Simulation summary

U2NiZnSn2 (P-6m2), +2% biaxial strain in the (0001) plane | DFT (r2SCAN) | mean atomic volume: 21 Å³/atom
Cr3Co (No. 223) | DFT-LDA (remark: doubtful) | mean atomic volume: 11 Å³/atom
Rb3CoH6 (No. 225), +2.4% biaxial strain in the (111) plane | DFT (PBEsol) | mean atomic volume: 15 Å³/atom
YAuOS (No. 67), +1% biaxial strain in the (001) plane | hybrid DFT (HSE06) | mean atomic volume: 18 Å³/atom
In2Al2NSb3 (No. 25) | DFT (PBEsol) | mean atomic volume: 26 Å³/atom
Pb2NbIrO6 (No. 225) | DFT (PBEsol) | mean atomic volume: 13 Å³/atom
Sb3AuO6 (No. 10) | DFT (PBEsol) | mean atomic volume: 15 Å³/atom
rock-salt HfN (Fm-3m), +1.2% uniaxial strain along [111] | MACE-MPA-0 (machine-learned potential) | mean atomic volume: 12 Å³/atom; vs measured: unstrained HfN (Fm-3m): volume 11.53 Å³/atom (diffraction)
AlB3As4 (No. 160), +1% uniaxial strain along [1-100] | hybrid DFT (HSE06) | mean atomic volume: 16 Å³/atom
HfTiVTe6 (No. 156), -1.6% biaxial strain in the (0001) plane | rev-vdW-DF2 | mean atomic volume: 26 Å³/atom
ordered Mg0.75Zn0.25Se0.25S0.5Te0.25 (No. 5) | DFT (r2SCAN) | mean atomic volume: 25 Å³/atom
ordered Ge0.125Si0.875 (No. 115) | GFN1-xTB (tight binding) | mean atomic volume: 22 Å³/atom
Cu2CaGeTe4 (I-4) | MACE-MPA-0+D3(BJ) (machine-learned potential) | mean atomic volume: 30 Å³/atom
PdTaF6 (No. 225), at 4 GPa | SOGGA | mean atomic volume: 18 Å³/atom
BaPd2Sb2 (No. 139) | PET-MAD-S 1.6 (machine-learned potential) | mean atomic volume: 25 Å³/atom
hcp Ar (P63/mmc), at 2 GPa | DFT-LDA | mean atomic volume: 25 Å³/atom
pyrite-type PbO2 (No. 205), +1% uniaxial strain along [111] | SevenNet-0 (machine-learned potential) | mean atomic volume: 14 Å³/atom; vs measured: unstrained PbO2 (P42/mnm): volume 13.88 Å³/atom (diffraction)
WMo2O8 (P-3m1) | r²SCAN+rVV10 | mean atomic volume: 15 Å³/atom
Sc2CuGa3 (No. 156) | r²SCAN+D3(BJ)-ATM | mean atomic volume: 17 Å³/atom
SrIr2P2 (No. 139), +1.5% uniaxial strain along [110] | SG4 | mean atomic volume: 18 Å³/atom
Y2Si2O7 (No. 11), -1% biaxial strain in the (001) plane | DFT (r2SCAN) | mean atomic volume: 13 Å³/atom; vs measured: unstrained Y2Si2O7 (P21/m): volume 12.79 Å³/atom (diffraction)
SnBe3S3Se (Pmm2) | hybrid DFT (HSE06) | mean atomic volume: 18 Å³/atom
FeCoMn (No. 62), +2% uniaxial strain along [010] | DFT (PBEsol) | mean atomic volume: 10 Å³/atom
Sr2GaTaO6 (No. 87) | DFT (r2SCAN) | mean atomic volume: 12 Å³/atom; vs measured: volume 12.27 Å³/atom (298 K, diffraction)